First-principles data

Tl2HfF6 (space group P-3m1) | r2SCAN+rVV10 | D$_{calc}$ 7.80 g/cm^3 | energy relative to competing phases 22 meV atom⁻¹ | energy of cohesion 5.04 eV/atom
CeOF$_{2}$ (space group P6$_{3}$/mmc) | r2SCAN+rVV10 | magnetization M 0.00 Bohr magnetons per atom
BiSrLi (space group P6$_{3}$/mmc) | HSE | volume 29.4 Å³ per atom
rock-salt tin telluride (space group Fm$\bar{3}$m) | r2SCAN+rVV10 | volume 31.7 Å³ per atom; vs expt.: volume 31.11 Å³/atom (diffraction)